DFT results

[HSEsol] chalcopyrite CuFeS2: computed electronic band gap = 1.51 eV [experiment: band gap 0.53 eV]
[optB86b-vdW] Ag2GeS3 (Cmc21): computed electronic band gap = 0.38 eV [experiment: band gap 1.98 eV (optical absorption edge)]
[r²SCANh] NH4Cl (P-43m): computed electronic band gap = 6.47 eV
[HSEsol] alpha-Cr: computed electronic band gap = 0.00 eV [experiment: band gap 0 eV (bcc, a metal, no gap)]
[LC-ωPBE] V4O7 (P-1), on the r2SCAN+U structure: computed electronic band gap = 7.16 eV [experiment: band gap 0.15 eV]
[r²SCANh] C-type Sc2O3: computed electronic band gap = 5.40 eV [experiment: band gap 6.0 eV (approximate)]
[G₀W₀@HSE06] NaLuS2 (R-3m), on the r2SCAN structure: computed electronic band gap = 4.15 eV
[HSE06 with spin-orbit coupling] Bi2ZnB2O7 (Pba2), on the r2SCAN structure: computed electronic band gap = 3.42 eV [experiment: Bi2ZnB2O7 (phase not stated): band gap 3.03 eV]
[r²SCAN+D3] Ca2ZnSi2O7 (P-421m): computed electronic band gap = 4.77 eV
[r²SCAN0] NdFeO3 (Pnma), on the r2SCAN+U structure (remark: 4f levels left out): computed electronic band gap = 5.10 eV [experiment: optical gap 2.06 eV (orthorhombic)]
[CAM-B3LYP] Ba3Er2P4S16 (Pbcn), on the r2SCAN structure (remark: 4f levels left out): computed electronic band gap = 6.34 eV
[r²SCANh] BaSi2O5 (Pnma): computed electronic band gap = 6.38 eV
[revPBE+D3] Ag2MoI4O14 (C2/c): computed electronic band gap = 1.92 eV
[HSEsol] orthorhombic CuGeO3 (Pmma): computed electronic band gap = 3.99 eV [experiment: band gap 3.5 eV (orthorhombic chain germanate, optical absorption)]
[SCAN] Sr2ZnSn2OS6 (P-421m): computed electronic band gap = 2.41 eV [experiment: band gap 3.52 eV]
[BLYP] Ba2ZrS4 (I4/mmm): computed electronic band gap = 0.75 eV
[r²SCANh] rock-salt SnTe (Fm-3m), on the r2SCAN structure: computed electronic band gap = 0.40 eV [experiment: band gap 0.3 eV (NaCl type)]
[PBE0] Rb4Ge(P2Se6)2 (Pca21), on the r2SCAN+rVV10 structure: computed electronic band gap = 2.94 eV [experiment: Rb4Ge(P2Se6)2 (orthorhombic): band gap 2.0 eV]
[PBE+U] Pb2VO2(SeO3)2Cl (P21): computed electronic band gap = 1.71 eV [experiment: Pb2VO2(SeO3)2Cl (monoclinic): band gap 2.41 eV]
[HSE06+D3] TbFeO3 (Pnma) (remark: 4f levels left out): computed electronic band gap = 3.62 eV
[RPBE] SbSBr (Pnma) (remark: it relaxed far from the starting structure): computed electronic band gap = 1.97 eV [experiment: optical gap 2.2 eV (approximate, light absorption)]
[DD-RSH-CAM] Dy4GaSbS9 (Aea2), on the r2SCAN structure (remark: 4f levels left out): computed electronic band gap = 3.36 eV [experiment: band gap 2.58 eV (orthorhombic)]
[HSEsol] delafossite LaCuO2 (R-3m): computed electronic band gap = 3.85 eV
[DFT-HSE06] RuIn3 (P42/mnm): computed electronic band gap = 0.54 eV